Measurements on unstrained Co2LaP2 (I4/mmm) find a band gap of 0 eV (a metal, no gap). When ThCr2Si2-type Co2LaP2 ((110)-plane biaxial strain: +3%) is calculated with r²SCAN, the calculated VBM–CBM gap is 0.00 eV.
As measured, unstrained SnFeCu2Se4 (tetragonal, I-42m) has a density of 5.6 g/cm³. As measured, unstrained SnFeCu2Se4 (I-42m) has a = 5.704, c = 11.261 Å (polycrystal, X-ray diffraction). We ran GGA-PBEsol on stannite-type SnFeCu2Se4 ([110] axis strained uniaxially by -1%) and found that its lattice parameter a is 5.645 angstrom, its c-axis lattice parameter is 11.16 angstrom, its density ρ is 5.769 g/cc, its average nearest-neighbor distance is 2.400 angstrom, its shortest Sn–neighbor distance in the first coordination shell is 2.632 angstrom and its distance from Sn to its farthest first-shell neighbor is 2.639 angstrom.